Within DFT-r2SCAN, tetragonal Al<sub>2</sub>BaNb<sub>2</sub>O<sub>12</sub>Sr<sub>3</sub> [I4mm] (remark: doubtful) is found to have a harmonic mean of the directional hole effective masses of 1.420 m0.
Within DFT-PBEsol, YScAl3N5 [Cm] is found to have a volume of 10 A^3/atom.
2H-tungsten(IV) selenide [P6<sub>3</sub>/mmc] was studied in rev-vdW-DF2, where its volume equals 21 A^3/atom. When it is measured, the volume is 20.26 Å³/atom (diffraction).
Within PET-OMat-S (machine-learned potential), CsK3Ag2Bi2 [Pm] is found to have a transverse sound velocity v<sub>t</sub> of the polycrystalline aggregate of 1.097 km/s and an elastic Debye temperature θ<sub>D</sub> of 107.2 K.
Within DFT (LDA), the (001) surface of monoclinic Cu<sub>3</sub>Al<sub>2</sub> intermetallic [C2/m] (d<sub>slab</sub> = 5.2 Å) (remark: doubtful: it includes the strain energy of another functional's geometry) is found to have a surface energy of 1.7 J/m².
Within DFT (LDA), trigonal C<sub>6</sub>Si<sub>5</sub>Sn [P3m1] is found to have a calculated widest DOS gap near the Fermi level E<sub>F</sub> of 0.723 eV and a calculated occupied-unoccupied gap of 0.723 eV.
Within DFT-PBE, a neutral missing Nb atom (5-fold site) in monoclinic CN<sub>3</sub>Nb<sub>3</sub>SiZr<sub>2</sub> [Cm] (30-atom simulation cell, with respect to the elemental phases) (remark: doubtful: it includes the strain energy of another functional's geometry) is found to have a defect formation energy of 1.2 eV.
Within DFT-PBEsol, hexagonal NaBaP (sodium barium phosphide) [P-62m] is found to have a lattice parameter along the a axis of 7.853 Å, a lattice constant c of 4.630 Å, a density ρ of 3.854 g/cc, an average nearest-neighbor distance ⟨d<sub>NN</sub>⟩ of 3.088 Å and a minimum distance between any two atoms of 2.997 Å. Measurements on it find a = 7.94, c = 4.676 Å (diffraction).
Within DFT-PBE, a neutral missing Ni atom in L21-AlNi<sub>2</sub>Ti (calculated in a cell of 32 atoms) is found to have an average outward displacement of the defect's nearest neighbors of -0.046 Å and a greatest distance moved by any host atom of 0.087 Å.
W incorporated on the Ta sublattice in hexagonal TaNb<sub>2</sub>N<sub>3</sub> (tantalum niobium nitride) [P-6m2] (site fraction 1/4) was studied in WC, where its density of states within about 0.4 eV of the Fermi energy equals 0.097 states/eV per atom.
hexagonal ScSn<sub>3</sub> intermetallic [P6<sub>3</sub>/mmc] was studied in DFT-PBEsol, where its density of states within about 0.4 eV of the Fermi energy equals 0.582 states/eV per atom.
The (010) surface of orthorhombic NaLiAl<sub>2</sub>Se<sub>4</sub> (sodium lithium aluminum selenide) [C222<sub>1</sub>] (d<sub>slab</sub> = 9.6 Å) was studied in r²SCAN+rVV10, where its conduction band minimum below the vacuum level equals 3.4 eV.
Within MACE-MPA-0 (machine-learned potential), orthorhombic HO<sub>2</sub>Y [Pmn2<sub>1</sub>] is found to have a formation energy of -2.8 eV atom⁻¹.
Within DFT (LDA), the (111) surface of cubic Cs<sub>2</sub>GeCl<sub>6</sub> (caesium hexachlorogermanate) [Fm-3m] (d<sub>slab</sub> = 5.7 Å) is found to have an ionization energy of 6.7 eV.
Cl incorporated on the S sublattice (site 3 of 3) in trigonal MoS<sub>3</sub>SeTi [P3m1] (site fraction 1/12) was studied in PBE+D3(BJ), where its substitutional energy equals -0.7 eV.
Substitutional Cl in trigonal Se (elemental selenium) [P3<sub>1</sub>21] (doped at 1 in 27, biaxially strained by -0.8% in the (0001) plane) was studied in HSE03 (remark: doubtful: the step to a band edge, which was taken from another method's bands, may not hold here), where its calculated occupied-unoccupied gap equals 0.000 eV.
Within DFT-PBEsol, trigonal Ta<sub>3</sub>NbV<sub>2</sub>N<sub>6</sub> (tantalum niobium vanadium nitride) [P321] is found to have a density ρ of 10.78 g/cc, an average nearest-neighbor distance ⟨d<sub>NN</sub>⟩ of 2.047 Å, a lattice parameter along the a axis of 5.102 Å, a lattice constant c of 5.614 Å, a mean interatomic distance between niobium and its 3 nearest neighbouring atoms of 2.026 Å and a mean interatomic distance between vanadium and its 3 nearest neighbouring atoms of 2.096 Å.
A (110)-cut slab of RuTi intermetallic (thickness: approx. 9 Å) was studied in DFT-PBE, where its lattice parameter along the a axis equals 3.080 Å, its b equals 4.355 Å, its average nearest-neighbor distance ⟨d<sub>NN</sub>⟩ equals 2.600 Å and its distance between the outermost atomic planes equals 6.518 Å.
rhombohedral Ta<sub>2</sub>NbC<sub>2</sub> (tantalum niobium carbide) [R-3m] was studied in DFT-PBE, where its density of states within about 0.4 eV of the Fermi energy equals 0.345 states/eV per atom.
The (110) surface of cubic VCo<sub>2</sub>Al intermetallic [Fm-3m] (d<sub>slab</sub> = 6.0 Å) was studied in DFT-r2SCAN (remark: doubtful), where its magnetization M equals 0.2 μ_B/atom.
thallium indium sulfide-II (11-20) [R-3m] (d<sub>slab</sub> = 7.7 Å) was studied in DFT-PBE, where its conduction band minimum below the vacuum level equals 4.4 eV.
Within PET-OMat-S (machine-learned potential), diamond-cubic germanium [Fd-3m] is found to have a volume of 24 A^3/atom. When it is measured, the volume is 22.64 Å³/atom (298 K, diffraction).
Within B3LYP, trigonal Al<sub>2</sub>AsBi (11-20) [P3m1] (d<sub>slab</sub> = 8.6 Å) is found to have a calculated E<sub>gap</sub> of 2.0 eV.
The (110) surface of B2 NiAl [Pm-3m] (8.2 Å film) was studied in DFT-PBEsol, where its work function equals 5.0 eV. In experiments on it, the work function is 4.81 eV (CsCl structure (B2), (110) face, photoemission low-energy cutoff).
The (110) surface of cubic TiSi (titanium monosilicide) [Fm-3m] (d<sub>slab</sub> = 10.7 Å) was studied in rev-vdW-DF2 (remark: doubtful: it includes the strain energy of another functional's geometry), where its surface energy equals 2.2 J/m².
Within PBE+D3(BJ), a neutral In antisite on the Ga site in trigonal GaIn<sub>3</sub>SSe<sub>3</sub> [P3m1] (calculated in a cell of 32 atoms) is found to have an average outward displacement of the defect's nearest neighbors of 0.131 Å and a greatest distance moved by any host atom of 0.173 Å.
wurtzite indium monophosphide (10-10) [P6<sub>3</sub>mc] (d<sub>slab</sub> = 14.2 Å) was studied in DFT-PBE, where its conduction band minimum below the vacuum level equals 3.8 eV. In the lab, InP (zinc blende, F-43m) shows an electron affinity of 4.38 eV (300 K).
Within DFT-PBE, the (11-20) surface of In2AlAsSb2 [P3m1] (4.5 Å film) is found to have an average nearest-neighbor distance ⟨d<sub>NN</sub>⟩ of 2.645 Å, a distance between the top and bottom atomic planes of the slab of 3.142 Å and a minimum distance between any two atoms of 2.625 Å.
CuPt-type In<sub>0.5</sub>Ga<sub>0.5</sub>P (11-20) (d<sub>slab</sub> = 4.1 Å) was studied in PET-MAD-S 1.6 (machine-learned potential), where its surface energy equals 0.6 J/m².
monoclinic MoSe<sub>2</sub>Te<sub>2</sub>W [Pm] was studied in PBE+D3(BJ), where its volume equals 22 A^3/atom.
A sheet of 3R-WS2 [R3m] (3 layers) was studied in DFT (LDA), where its calculated E<sub>gap</sub> equals 1.1 eV. Experiment gives WS2 (R3m) an optical gap of 2.0 eV (nanostructure, 1 layer, 295 K, photoluminescence).
Within DFT (LDA), trigonal Al<sub>3</sub>AsBiSb [P3m1] is found to have a calculated E<sub>gap</sub> of 0.0 eV.